Calculated properties

Experimentally, unstrained Mo5Ge3 (I4/mcm) has a band gap of 0 eV (metallic, no gap). HSEsol gives Mo5Ge3 (I4/mcm) (-2.25% uniaxial strain along [110], other dimensions held) a calculated band gap of 0.00 eV.
LAK gives ZrAl3-type InPd$_{3}$ (uniaxial [001] strain of +1.5%) (remark: doubtful: the average over energy may be far from the value at the Fermi level itself, and can even change the other way) a density of states within about 0.2 eV of the Fermi level of 0.251 states/eV per atom.
PET-MAD-S 1.6 (machine-learned potential) predicts that BaBiPSr$_{2}$ (No. 123) (remark: without LO-TO splitting) has a highest zone-center phonon of 275 cm⁻¹.
In experiments on C7H6N4S (P-1) at ambient pressure, the volume is 11.13 Å³/atom (100 K, diffraction). r²SCAN+D3(BJ) predicts that C$_{7}$H$_{6}$N$_{4}$S (No. 2) (pressurized to 0.5 GPa) has a volume of 10.2 Å³ per atom.
PBEsol predicts that Zr2TiRh3 (Immm) (+1.5% uniaxial strain along [001]) has a density of states within about 0.2 eV of the Fermi level of 0.465 states/eV per atom, an energy relative to the unstrained cell of 1.871 meV/atom and a uniaxial stress, positive in tension of 2.667 GPa.
When Cu3O8P2 (P-1) is measured, the volume is 10.82 Å³/atom (diffraction). HSE06 predicts that Cu$_{3}$O$_{8}$P$_{2}$ (No. 2) (remark: not the ground state) has a volume of 11.2 Å³ per atom.
MS1 gives Sr2Au6Sn (Fm-3m) a volume of 23.5 Å³ per atom.
r2SCAN predicts that TiCu2Al (P4/mmm) has a formation energy of -0.24 eV per atom.
SG4 predicts that HgIrLi$_{2}$ (No. 139) has a calculated band gap of 0.00 eV.
HSE06 predicts that ZrGeO4 (P4/nbm) (+2% biaxial strain in the (001) plane) has a strain normal to the (001) plane of -1.187 %.
PBEsol gives Co$_{2}$GaIr$_{2}$Mn$_{2}$Si (No. 115) (under biaxial strain of +0.75% in the (001) plane) a magnetic moment of 1.13 μB per atom.
Measurements on unstrained SiO2 (P42/mnm) find an optical gap of 8.75 eV (single crystal, 290 K, optical absorption threshold). TM predicts that orthorhombic tridymite (silicon dioxide) (No. 20) (under biaxial strain of +0.8% in the (010) plane) has a calculated smallest direct gap of 5.587 eV.
r2SCAN predicts that Ag$_{12}$AuCu (No. 65) has a density of states within about 0.4 eV of the Fermi level of 0.253 states/eV per atom.
PET-OMat-S (machine-learned potential) predicts that Na4MgSi2Se6 (C2) (-2% uniaxial strain along [100]) has a volume of 24.1 Å³ per atom.
Measurements on PbBPO5 (P3121) at ambient pressure find a volume of 11.55 Å³/atom (diffraction). r2SCAN predicts that stillwellite-type lead borophosphate (pressurized to 3 GPa) has a volume of 11.6 Å³ per atom.
GAM gives Hf$_{2}$N$_{5}$NbTi$_{2}$ (No. 166) (+2.4% biaxial strain parallel to (0001), zero out-of-plane strain) a density of states within about 0.2 eV of the Fermi level of 0.402 states/eV per atom.
AM05 gives C$_{6}$FeMnN$_{6}$Rb$_{2}$ (No. 225) (+1% strain along [111], no Poisson relaxation) a calculated band gap of 0.00 eV.
In experiments on SrH2 (Pnma), the volume is 14.93 Å³/atom (293 K, diffraction). SevenNet-l3i5 (machine-learned potential) gives Ni2In-type strontium hydride a volume of 14.0 Å³ per atom.
MACE-MPA-0 (machine-learned potential) gives C$_{2}$PSeTi$_{4}$ (No. 187) a volume of 13.0 Å³ per atom.
HSE06 gives CaFeOS (No. 36) (lattice parameters set to CaCoOS values) a magnetic moment of 0.00 μB per atom.
PBEsol gives AgInSn (No. 160) a formation energy of 0.05 eV per atom.
PET-OMat-S (machine-learned potential) predicts that Au$_{4}$Mn$_{2}$Zn$_{3}$ (No. 12) has a volume of 16.1 Å³ per atom.
PET-MAD-S 1.6 (machine-learned potential) predicts that Al$_{2}$O$_{5}$Si (No. 58) (+5.4% shear deformation between [100] and [001]) has an energy relative to the unstrained cell of 7.764 meV/atom and a shear stress of 4.296 GPa.
MACE-MPA-0+D3(BJ) (machine-learned potential) gives CdMgS$_{2}$ (No. 156) a formation energy of -1.09 eV per atom.